DFT results

* orthorhombic K<sub>4</sub>SnSe<sub>4</sub> (potassium tin selenide) (Pnma): r²SCAN+rVV10 (remark: without LO-TO splitting) ω<sub>max</sub>(Γ) 258 1/cm
* antifluorite magnesium silicide: HSEsol (remark: without LO-TO splitting) ω<sub>max</sub>(Γ) 287 1/cm; vs measured: highest zone-centre phonon = 267 cm⁻¹ (at 300 K)
* monoclinic Fe2 Li4 O10 Si3 (C2/c): r²SCAN+U (remark: without LO-TO splitting) ω<sub>max</sub>(Γ) 1063 1/cm
* trigonal zirconium diselenide (P-3m1): HSE06+D3 (remark: without LO-TO splitting) ω<sub>max</sub>(Γ) 268 1/cm
* triclinic Li<sub>12</sub>ZnNb<sub>14</sub>O<sub>42</sub> (lithium zinc niobium oxide) (P1): DFT (r2SCAN) (remark: without LO-TO splitting) ω<sub>max</sub>(Γ) 901 1/cm
* tetragonal Ge1 O5 Sr3 (P4/ncc): r²SCAN0 (remark: without LO-TO splitting) ω<sub>max</sub>(Γ) 837 1/cm
* orthorhombic ZrSnO<sub>4</sub> (zirconium tin oxide) (Cmmm): DFT (r2SCAN) (remark: without LO-TO splitting) ω<sub>max</sub>(Γ) 765 1/cm
* orthorhombic ordered Mg<sub>0.4</sub>Cd<sub>0.6</sub>Se (Cmc2<sub>1</sub>): DFT (r2SCAN) (remark: without LO-TO splitting) ω<sub>max</sub>(Γ) 294 1/cm
* cubic calcium pyrotantalate (Fd-3m): hybrid DFT (HSE06) (remark: without LO-TO splitting) ω<sub>max</sub>(Γ) 921 1/cm
* Fe2WO6 (Pbcn): r²SCAN+U (remark: without LO-TO splitting) ω<sub>max</sub>(Γ) 881 1/cm
* monoclinic Cr1 O7 P2 (P2<sub>1</sub>): DFT (r2SCAN) (remark: without LO-TO splitting) ω<sub>max</sub>(Γ) 1219 1/cm
* orthorhombic KZrSnF<sub>7</sub> (potassium zirconium tin fluoride) (Pnma): PBE0 (remark: without LO-TO splitting) ω<sub>max</sub>(Γ) 580 1/cm